{"compound": "rhombohedral TaMoS2Te2", "space_group": "R3m, rhombohedral", "method": "TASK", "calculated band gap [eV]": 0.00}
{"compound": "monoclinic Zn2Sb2O7", "space_group": "C2/m, monoclinic", "method": "HSE06 hybrid DFT", "lattice constant a [Å]": 6.204, "lattice constant b [Å]": 9.680, "lattice constant c [Å]": 5.348, "density [g/cm³]": 5.035, "mean distance to the nearest neighbour [Å]": 1.926, "β of the conventional cell [°]": 93.00}
{"compound": "tetragonal ordered FePd6Zn0.5Hg0.5", "space_group": "I4/mmm, tetragonal", "system": "nonmagnetic calculation", "method": "SOGGA11", "remark": "doubtful: it includes the strain energy of another functional's geometry", "energy relative to the ferromagnetic start [meV per Fe atom]": 1204}
{"compound": "monoclinic Ti2ZrMoS8", "space_group": "P2/m, monoclinic", "system": "uniaxial strain ∥ [100]: -1.5%", "method": "PBEsol+DMFT", "calculated band gap [eV]": 0.00}
{"compound": "rhombohedral HfNb3O8", "space_group": "R-3m, rhombohedral", "method": "GGA-PBEsol", "density of states within about 0.4 eV of the Fermi level [states/eV per atom]": 0.638}
{"compound": "rhombohedral ScInS2", "space_group": "R3m, rhombohedral", "method": "HSE06 hybrid DFT", "calculated smallest direct gap [eV]": 2.214}
{"compound": "triclinic C24H18N6", "space_group": "P-1, triclinic", "experiment": "volume = 10.20 Å³/atom (298 K, diffraction)", "method": "r2SCAN+D3(BJ)", "volume [Å³ per atom]": 9.7}
{"compound": "tetragonal YCo2As2", "space_group": "I4/mmm, tetragonal", "method": "GGA-PBEsol", "volume [Å³ per atom]": 15.3}
{"compound": "trigonal NiAg2In3", "space_group": "P3m1, trigonal", "method": "r2SCAN meta-GGA", "density of states within about 0.2 eV of the Fermi level [states/eV per atom]": 0.377}
{"compound": "GdCuO3", "space_group": "R-3c", "method": "r2SCAN meta-GGA", "net magnetic moment [μB per atom]": 1.39}
{"compound": "triclinic Cr2VNb2N5", "space_group": "P-1, triclinic", "system": "C2/m site ordering", "method": "HISS", "largest spin moment on one atom [μB]": 2.585}
{"compound": "trigonal Co5Al3", "space_group": "P3m1, trigonal", "method": "r2SCAN meta-GGA", "net magnetic moment [μB per atom]": 0.98}
{"compound": "rhombohedral Te3As4", "space_group": "R-3m, rhombohedral", "system": "+1.2% (0001) biaxial strain", "method": "rev-vdW-DF2", "volume [Å³ per atom]": 26.2}
{"compound": "tetragonal AgPS2", "space_group": "P4mm, tetragonal", "method": "GGA-PBEsol", "lowest optical phonon at the zone centre (negative if imaginary) [cm⁻¹]": -224.7}
{"compound": "YAgAl", "space_group": "P-62m", "method": "r2SCAN meta-GGA", "volume [Å³ per atom]": 21.2}
{"compound": "trigonal HfSn3S6Se2", "space_group": "P3m1, trigonal", "system": "+3% (10-10) biaxial strain", "method": "HSE06+D3", "calculated band gap [eV]": 1.07}
{"compound": "tetragonal CeAu2Ga2", "space_group": "I4/mmm, tetragonal", "method": "PBEsol+SOC", "net magnetic moment [μB per atom]": 0.15}
{"compound": "trigonal Sr2TeCl2", "space_group": "P-3m1, trigonal", "system": "constrained to the Ca2TeCl2 lattice", "method": "HSE06+D3(BJ)", "calculated band gap [eV]": 3.55}
{"compound": "Co2NiPt2", "space_group": "R3m", "system": "on the lattice of Co2NiAl2", "method": "AM05", "density of states within about 0.2 eV of the Fermi level [states/eV per atom]": 1.760, "spin polarisation near the Fermi level [%]": -63.65, "largest spin moment on one atom [μB]": 1.797}
{"compound": "orthorhombic HfIr2VO8", "space_group": "C222, orthorhombic", "method": "SCAN", "remark": "doubtful: a missing or small moment may come from starting with too little spin, or none", "calculated band gap [eV]": 0.00}
{"compound": "Ni7Sn", "space_group": "P-6m2", "system": "-3.6% biaxial strain in the (0001) plane, other dimensions held", "method": "r2SCAN meta-GGA", "net magnetic moment [μB per atom]": 0.38}
{"compound": "trigonal SrRh2S6", "space_group": "P-31m, trigonal", "method": "HSE06 hybrid DFT", "formation energy [eV per atom]": -0.59}
{"compound": "orthorhombic Pd4Ag5", "space_group": "Immm, orthorhombic", "method": "MACE-MPA-0 (machine-learned potential)", "formation energy [eV per atom]": -0.05}
{"compound": "orthorhombic LiMgLa2Ir2Si4", "space_group": "C222, orthorhombic", "method": "PET-OMat-S (machine-learned potential)", "bulk modulus [GPa]": 109}
{"compound": "monoclinic Cr2CdC", "space_group": "Cm, monoclinic", "system": "parallel magnetic moments", "method": "GGA-PBEsol", "calculated band gap [eV]": 0.00}
{"compound": "hexagonal Ga2Se3", "space_group": "P6_1, hexagonal", "system": "+0.5% (10-10) biaxial strain", "method": "r2SCAN meta-GGA", "hole mass (harmonic mean over directions) [m_e]": 0.616, "energy relative to the unstrained cell [meV/atom]": 0.224, "mean in-plane stress, positive in tension [GPa]": 0.422}
{"compound": "MgNi2Ga", "space_group": "Fm-3m", "system": "on the lattice of MgPd2Ga", "method": "GGA-PBEsol", "elastic constant C44 [GPa]": 12.54, "largest spin moment on one atom [μB]": 0.000, "Poisson's ratio (Hill average)": 0.421, "longitudinal speed of sound in a polycrystal [km/s]": 3.450, "transverse speed of sound in a polycrystal [km/s]": 1.277, "elastic Debye temperature [K]": 176.1}
{"compound": "monoclinic ordered InP0.5As0.5", "space_group": "Pm, monoclinic", "method": "GFN1-xTB (tight binding)", "remark": "without LO-TO splitting", "highest zone-center phonon frequency [cm⁻¹]": 335}
{"compound": "hexagonal ZrNi2Ge", "space_group": "P6_3/mmc, hexagonal", "method": "SevenNet-0 (machine-learned potential)", "bulk modulus [GPa]": 151}
{"compound": "chalcopyrite AgInTe2", "method": "GGA-PBEsol", "shear modulus (Hill average) [GPa]": 14.39, "Young's modulus (Hill average) [GPa]": 38.96, "elastic constant C11 [GPa]": 56.07, "elastic constant C12 [GPa]": 38.63, "elastic constant C13 [GPa]": 38.61, "elastic constant C33 [GPa]": 55.90}
{"compound": "hexagonal Hf3Co2Cu3", "space_group": "P-62m, hexagonal", "method": "r2SCAN meta-GGA", "density of states within about 0.2 eV of the Fermi level [states/eV per atom]": 0.722}
{"compound": "rhombohedral CaLa2RhO6", "space_group": "R-3, rhombohedral", "method": "MACE-MPA-0 (machine-learned potential)", "elastic constant C44 [GPa]": 32.49, "Poisson's ratio (Hill average)": 0.339, "longitudinal speed of sound in a polycrystal [km/s]": 5.034, "transverse speed of sound in a polycrystal [km/s]": 2.486, "elastic Debye temperature [K]": 344.8}